Simulation summary

Compound & Space group & System & Method & Remark & Result & observed \\
\hline
BaPb2Te3 & P-3m1 & - & AM05 & - & energy of formation -0.89 eV/atom & - \\
Ag2CaSnS4 & I-42m & - & r2SCAN & - & energy of formation -0.81 eV/atom & - \\
BaLi₂Na₂P₂ & R-3m & - & PBEsol & - & elastic constant C33 60.84 GPa; elastic constant C44 25.03 GPa; Poisson's ratio (Hill average) 0.200; longitudinal speed of sound in a polycrystal 5.051 km/s; transverse speed of sound in a polycrystal 3.095 km/s; elastic Debye temperature 363.9 K & - \\
TiCo2Si & Fm-3m & - & PBEsol+DMFT & - & largest lasting moment of a d shell in the paramagnet 0.458 μB; largest instantaneous moment of a d shell 1.423 μB; mass enhancement of the quasiparticles 1.812 & - \\
Mo₄W₂TaHf & P4/mmm & - & HISS & - & calculated band gap 0.00 eV & - \\
Cd₂Mg₄TeSe₅ & P1 & +2% uniaxial strain along [001] & MACE-MPA-0 (machine-learned potential) & - & energy relative to the unstrained cell 1.597 meV/atom; uniaxial stress, positive in tension 0.888 GPa & - \\
CoFe & Amm2 & - & HSE06 & doubtful: it relaxed to a cell whose proportions differ from the given one's by over 8% & volume 12.4 Å³/atom & CoFe (Pm-3m): volume = 11.66 Å³/atom (diffraction) \\
GeSi5 & Imm2 & +2% uniaxial strain along [001] & LDA+SOC & - & calculated band gap 0.30 eV & - \\
AuNiY₂C & P4/mmm & - & LDA & - & calculated band gap 0.00 eV & - \\
Mn2GaBi3 & P-4m2 & - & PET-OMat-S (machine-learned potential) & without LO-TO splitting & top optical phonon 152 cm-1 & - \\
HfNa₂Br₂I₄ & C2/m & - & r2SCAN & - & mean electron mass 1.28 m_e & - \\
IrCoLuGe₂ & I-4m2 & +1.5% biaxial strain in the (001) plane, other dimensions held & r2SCAN & without LO-TO splitting & top optical phonon 290 cm-1 & - \\
ScRbTe₂ & R-3m & - & MS2 & - & calculated smallest direct gap 1.744 eV & - \\
GaAl3N4 & R3m & -1% biaxial strain in the (0001) plane & r2SCAN & - & lattice constant a 3.081 Å; lattice constant c 30.62 Å; density 4.089 g/cm³; mean distance to the nearest neighbour 1.888 Å; shortest distance from Ga to its first shell of neighbours 1.916 Å; longest distance from Ga to its first shell of neighbours 1.956 Å & - \\
Pt₂HfSr & P4/mmm & - & SevenNet-l3i5 (machine-learned potential) & - & elastic constant C44 21.77 GPa; Poisson's ratio (Hill average) 0.376; longitudinal speed of sound in a polycrystal 3.326 km/s; transverse speed of sound in a polycrystal 1.484 km/s; elastic Debye temperature 180.0 K & - \\
ZnCd₃Te₄ & P3m1 & - & HISS & without LO-TO splitting & top optical phonon 185 cm-1 & - \\
Ni2In3 & P-3m1 & - & r²SCAN+rVV10 & - & calculated band gap 0.00 eV & - \\
AlV₄C₂P & P-6m2 & - & optB88-vdW & - & volume 11.6 Å³/atom & - \\
beta-beryllium oxide & - & +4.5% biaxial strain in the (110) plane, other dimensions held & MACE-MPA-0 (machine-learned potential) & - & energy relative to the unstrained cell 41.50 meV/atom; mean in-plane stress, positive in tension 18.65 GPa & - \\
In₂Cu₂Te₃S & C2 & - & HSE06 & - & calculated band gap 1.02 eV & - \\
TiZrSe₄ & P2/m & -3% uniaxial strain along [010] & r²SCAN+D3(BJ) & - & lowest optical phonon at the zone centre (negative if imaginary) -80.92 cm⁻¹ & - \\
Zn₃Cd₂SSe₄ & R3m & - & PBEsol & - & energy of formation -0.63 eV/atom & - \\
La2YO3 & P-3m1 & - & r2SCAN & - & lowest optical phonon at the zone centre (negative if imaginary) 103.6 cm⁻¹ & - \\
Al₂Sr₃As₄ & C2/c & at 1.5 GPa & PBEsol & without LO-TO splitting & top optical phonon 354 cm-1 & - \\